First-principles data

We ran r2SCAN on a CaCu<sub>2</sub>Zn<sub>2</sub>(100) slab (I4/mmm) (thickness t = 6.2 Å) and found that its electronic DOS in a window of about ±0.2 eV centered on the Fermi energy is 0.365 states/eV per atom.
When an YbNiGa(001) slab (Pnma) (thickness t = 14.7 Å) is calculated with r2SCAN (remark: doubtful), the electronic DOS in a window of about ±0.2 eV centered on the Fermi energy is 1.594 states/eV per atom.
When a LaPdSb<sub>2</sub>(100) slab (P4/nmm) (thickness t = 4.5 Å) is calculated with HSE06, the electronic DOS in a window of about ±0.2 eV centered on the Fermi energy is 0.386 states/eV per atom.
We ran PBEsol on Gd<sub>2</sub>BiO<sub>2</sub> (I4/mmm) and found that its electronic DOS in a window of about ±0.2 eV centered on the Fermi energy is 0.140 states/eV per atom, its degree of spin polarisation around E<sub>F</sub> is -10.95 % and its maximum atom-resolved spin moment is 6.832 Bohr magnetons.
We ran PBEsol on an Au<sub>8</sub>CuIn<sub>2</sub>(001) slab (Immm) (thickness t = 17.7 Å) and found that its electronic DOS in a window of about ±0.2 eV centered on the Fermi energy is 0.337 states/eV per atom.
When a SrNbO<sub>3</sub>(001) slab (Pnma) (thickness t = 5.7 Å) is calculated with PBEsol (remark: doubtful), the electronic DOS in a window of about ±0.2 eV centered on the Fermi energy is 0.427 states/eV per atom.
When the (101) surface of HfCuGe2 (P4/nmm) (6.9 Å film) is calculated with HSE06, the electronic DOS in a window of about ±0.2 eV centered on the Fermi energy is 0.459 states/eV per atom.
We ran HSE06 on an Au<sub>9</sub>Sn(010) slab (C2/m) (thickness t = 4.2 Å) and found that its electronic DOS in a window of about ±0.2 eV centered on the Fermi energy is 0.306 states/eV per atom.
We ran GAM on Ti2TaNbC4 (P4mm) and found that its electronic DOS in a window of about ±0.2 eV centered on the Fermi energy is 0.268 states/eV per atom.
We ran PBEsol on a Mg<sub>6</sub>Bi<sub>2</sub>N(111) slab (Fm-3m) (thickness t = 15.6 Å) and found that its electronic DOS in a window of about ±0.2 eV centered on the Fermi energy is 0.241 states/eV per atom.
We ran TM on a RhZn<sub>2</sub>Ga(010) slab (P2<sub>1</sub>/m) (thickness t = 8.3 Å) and found that its electronic DOS in a window of about ±0.2 eV centered on the Fermi energy is 0.472 states/eV per atom.
When an AuBi<sub>2</sub>Sb(11-20) slab (R-3m) (thickness t = 10.7 Å) is calculated with optB86b-vdW (remark: doubtful), the electronic DOS in a window of about ±0.2 eV centered on the Fermi energy is 0.434 states/eV per atom.
When a (10-10)-oriented film of Hf<sub>2</sub>AlB<sub>6</sub> (film thickness ca. 9 Å, Miller–Bravais indices {11-20} in the hexagonal parent, Ti substitution at the outermost Hf positions) is calculated with HSE06, the electronic DOS in a window of about ±0.2 eV centered on the Fermi energy is 0.347 states/eV per atom.
We ran vdW-DF3-opt1 on a (10-10)-oriented film of SrMgAg<sub>2</sub>Ga<sub>2</sub> (~12 Å thick, outermost Ag replaced by Hg) (remark: doubtful) and found that its electronic DOS in a window of about ±0.2 eV centered on the Fermi energy is 0.400 states/eV per atom.
We ran r²SCAN+rVV10 on an Y<sub>6</sub>Rh<sub>5</sub>Ga(001) slab (Immm) (thickness t = 21.7 Å) and found that its electronic DOS in a window of about ±0.2 eV centered on the Fermi energy is 0.575 states/eV per atom.
We ran BEEF-vdW on the (001) surface plane of ScGe<sub>2</sub> (scandium digermanide) (Cmcm) (thickness t = 9.4 Å) and found that its electronic DOS in a window of about ±0.2 eV centered on the Fermi energy is 0.423 states/eV per atom.
We ran TASK on the (101) surface of TiW2 (I4/mmm) (11.9 Å film) and found that its electronic DOS in a window of about ±0.2 eV centered on the Fermi energy is 0.719 states/eV per atom.
We ran HSE12s on a Hf<sub>4</sub>GaSnN<sub>2</sub>(11-20) slab (P-6m2) (thickness t = 6.4 Å) and found that its electronic DOS in a window of about ±0.2 eV centered on the Fermi energy is 0.424 states/eV per atom.
When a 2D form of SnGeTe<sub>3</sub> (P-31m) (2 layers thick) is calculated with LDA, the electronic DOS in a window of about ±0.2 eV centered on the Fermi energy is 0.357 states/eV per atom.
When ErCuAl (P-62m) is calculated with PBEsol, the electronic DOS in a window of about ±0.2 eV centered on the Fermi energy is 2.477 states/eV per atom, the degree of spin polarisation around E<sub>F</sub> is -76.49 % and the maximum atom-resolved spin moment is 2.563 Bohr magnetons. Measurements on it find an ordered moment of 6.7 μB (for Er, neutron diffraction).
When a SrLaZn<sub>2</sub>Si<sub>2</sub>(11-20) slab (P-3m1) (thickness t = 8.4 Å) is calculated with HISS, the electronic DOS in a window of about ±0.2 eV centered on the Fermi energy is 0.319 states/eV per atom.
When TiSnTaS<sub>6</sub> (Cm) is calculated with LDA, the electronic DOS in a window of about ±0.2 eV centered on the Fermi energy is 0.306 states/eV per atom.
We ran TASK on a (001) film of Sr2PdIn2 (about 11 Å thick (on the ordered crystal's own axes), with Sn for the outermost In) and found that its electronic DOS in a window of about ±0.2 eV centered on the Fermi energy is 0.405 states/eV per atom.
When Ti<sub>2</sub>ZnAl<sub>3</sub> (Cmmm) is calculated with HSE12s, the electronic DOS in a window of about ±0.2 eV centered on the Fermi energy is 0.329 states/eV per atom.